Simulation summary

[hybrid DFT (HSE06)] GeTiSe3 [R-3], sheet, 2 layers: calculated bandgap energy = 0.66 eV
[hybrid DFT (HSE06)] Co3PdNi [Cmcm]: calculated bandgap energy = 0.00 eV
[DFT (r2SCAN)] Sr2AgCuO4 [P4/mmm]: calculated bandgap energy = 0.00 eV
[HSE12] Ag2O3S [P21/c]: calculated bandgap energy = 4.21 eV; vs experimental value: optical gap = 3.31 eV (powder, UV-vis diffuse reflectance)
[rev-vdW-DF2] CaMg5Sn6(010) surface [C2/m], 7.2 Å film: calculated bandgap energy = 0.00 eV
[DFT (PBEsol)] SrRuGa, (101) film, about 8 Å thick (on the ordered crystal's own axes), with Ge for the outermost Ga: calculated bandgap energy = 0.00 eV
[hybrid DFT (HSE06)] Rh2CoSe6, (100) film, about 9 Å thick (on the ordered crystal's own axes), with Te for the outermost Se: calculated bandgap energy = 0.00 eV
[hybrid DFT (HSE06)] La2Pd2Sn, thin film exposing the (100) face, about 12 Å thick (on the ordered crystal's own axes), with Y for the outermost La: calculated bandgap energy = 0.00 eV
[hybrid DFT (HSE06)] Al3CuNi2Y3(10-10) surface [P-62m], 6.0 Å film: calculated bandgap energy = 0.00 eV
[HISS] LiNbIrAl [F-43m]: calculated bandgap energy = 0.96 eV
[DFT (PBEsol)] Ba2CaO6Ta(010) surface [C2/m], 5.9 Å film: calculated bandgap energy = 0.00 eV
[DFT (r2SCAN)] FeRhTaZn(110) surface [F-43m], 6.4 Å film: calculated bandgap energy = 0.00 eV
[hybrid DFT (HSE06)] LaPdGe2Si, (100) film, about 11 Å thick (on the ordered crystal's own axes), with Y for the outermost La: calculated bandgap energy = 0.00 eV
[HLE17] Cl3INV [P-1], two-dimensional (2D) nanosheet, 1 layer: calculated bandgap energy = 1.28 eV
[hybrid DFT (HSE06)] Se6Sn2Ti [P-31m]: calculated bandgap energy = 0.00 eV
[DFT-LDA] AlBiO3, thin film exposing the (001) face, about 10 Å thick (on the ordered crystal's own axes), with Ga for the outermost Bi: calculated bandgap energy = 1.59 eV
[DFT (PBEsol)] Si3U [Pm-3m]: calculated bandgap energy = 0.00 eV; vs experimental value: band gap = 0 eV (a metal, no gap)
[HSE12s] Pd6CuAl2 [Fmmm]: calculated bandgap energy = 0.00 eV
[DFT (PBEsol)] NZnZr2(001) surface [Cmcm], 8.8 Å film: calculated bandgap energy = 0.00 eV
[hybrid DFT (HSE06)] Sc2N [P63mc], (11-20) surface, 9.6 Å film: calculated bandgap energy = 0.00 eV
[HISS] B3FeRu2 [R32]: calculated bandgap energy = 0.00 eV
[hybrid DFT (HSE06)] MgO3V(010) surface [Cmcm], 5.1 Å film: calculated bandgap energy = 3.52 eV
[DFT (r2SCAN)] Ga3Al2As5 [C2/m]: calculated bandgap energy = 0.00 eV; vs experimental value: Al0.40Ga0.60As (alloy, F-43m): band gap = 1.92 eV (film, 296 K, band-edge photoluminescence peak energy, composition by AES)
[TM] Cd3Mg2Te5 [Imm2]: calculated bandgap energy = 1.55 eV; vs experimental value: Cd0.6Mg0.4Te (alloy, F-43m): band gap = 2.35 eV (film, 5 K)